Calculated properties

## Ge1 Li1 Pd1 Y1 [F4̄3m]
PBEsol results
energy of formation: -0.77 eV/atom

## Ag3 Al1 Ga2 O6 [C2/m]
GW (G₀W₀@PBEsol) results
theoretical band gap: 2.11 eV

## IrPt2Ni [Pmmm]
PET-OMat-S (machine-learned potential) results
shear modulus (Hill average): 88.91 GPa
Young's modulus (Hill average): 238.6 GPa
Poisson's ratio (Hill average): 0.342
longitudinal speed of sound in a polycrystal: 4.449 km/s
transverse speed of sound in a polycrystal: 2.180 km/s
elastic Debye temperature: 300.8 K

## As1 Au1 Cs1 K1 [Ama2]
SCAN+rVV10 results
mean electron mass: 0.71 m_e

## Al3 As1 In1 Sb3 [Amm2]
PET-MAD-S 1.6 (machine-learned potential) results
lowest optical phonon at the zone centre (negative if imaginary): 42.55 cm⁻¹
mean lattice thermal conductivity at 300 K: 18.49 W/(m K)
mean lattice thermal conductivity at 300 K with a single isotope of each element: 18.70 W/(m K)

## Au1 Bi1 Ca1 Sr1 [F4̄3m]
HSE06 results
theoretical smallest direct gap: 0.405 eV

## Ag5 Sn1 [R32], +2.4% (101̄0) biaxial strain
HSE12s results
theoretical band gap: 0.00 eV

## Ag1 Au1 Pd2 Sc2 [Amm2]
WC results
energy of formation: -0.74 eV/atom

## Ba1 Li1 Sn1 [P6₃/mmc]
r2SCAN results
remark: doubtful: it relaxed to a cell whose proportions differ from the given one's by over 8%
energy of formation: -0.54 eV/atom

## K1 Lu1 O2 [P6₃/mmc]
PBEsol results
volume: 15.0 Å³/atom

## Ga1 O4 P1 [Cmcm], at the lattice parameters of GaVO₄
r2SCAN results
lowest optical phonon at the zone centre (negative if imaginary): -93.19 cm⁻¹
mean electronic relative permittivity: 3.189
long-wavelength refractive index (mean over directions): 1.786
experiment: unstrained Ga1 O4 P1 (P3121): electronic permittivity 2.57 (optical); unstrained Ga1 O4 P1 (cristobalite type): refractive index 1.56 (at 589 nm)

## antiperovskite Ni₃InN
HSE06 results
theoretical band gap: 0.00 eV

## Al1 Co2 Cr1 [Fm3̄m], +2% (001) biaxial strain
optB88-vdW results
volume: 11.7 Å³/atom

## Cu8 Ru1 [I4/mmm], at 9 GPa
r2SCAN results
change in volume: -4.455 %

## Mo1 P1 [P6̄m2], +1.2% shear deformation between [112̄0] and [0001]
PBEsol results
remark: without LO-TO splitting
top optical phonon: 422 cm-1
experiment: unstrained Mo1 P1 (P-6m2): highest zone-centre phonon 409 cm⁻¹ (single crystal, Raman at room temperature)

## Ge5 S1 Se3 Te1 [R3m]
r2SCAN results
volume: 24.1 Å³/atom

## Br1 Ca3 Cl5 [Amm2]
HSE06 results
remark: doubtful
hole mass (harmonic mean over directions): 2.362 m_e

## Ir6SiGe [I-42m]
WC results
density of states within about 0.2 eV of the Fermi level: 0.582 states/eV per atom

## Pd1 Zr3 [Pm3̄n]
HSE06 results
density of states within about 0.2 eV of the Fermi level: 0.882 states/eV per atom

## Gd2 O7 Si2 [C2/m], at 10 GPa
PET-OMat-S (machine-learned potential) results
lowest optical phonon at the zone centre (negative if imaginary): 69.36 cm⁻¹

## Mo2 Nb1 Si8 W1 [P4/mmm]
r2SCAN+SOC results
energy of formation: -0.41 eV/atom

## Cu2 In1 [I4/mmm]
MACE-MPA-0 (machine-learned potential) results
volume: 15.3 Å³/atom

## CdAs2 [I4122], -0.75% uniaxial strain along [110]
LDA results
energy relative to the unstrained cell: 0.280 meV/atom
uniaxial stress, positive in tension: -0.493 GPa

## Cu3 Ru1 [Pmmm]
HSE06 results
remark: doubtful: it includes the strain energy of another functional's geometry
energy of formation: 0.25 eV/atom